Calculations on Co (Fd-3m, no. 227) with r2SCAN meta-GGA yield a bulk elastic modulus of 205 GPa. When Co (hexagonal, P63/mmc) is measured, the bulk modulus is 190.3 GPa (single crystal, 298 K, adiabatic, from single-crystal elastic constants, Voigt average). With DFT (PBEsol), we obtain for Cd2MgTe4Zn (P3m1, no. 156) a bulk elastic modulus of 41 GPa. Calculations on CdHg4Te5 (I-4m2, no. 119) with PET-OMat-S+D3(BJ) (machine-learned potential) yield a bulk elastic modulus of 41 GPa. With r2SCAN meta-GGA, we obtain for L12 FePd3 a bulk elastic modulus of 189 GPa. Measurements on it find a bulk modulus of 188 GPa (atomically ordered cubic (Cu3Au type), single crystal, high-pressure single-crystal neutron diffraction).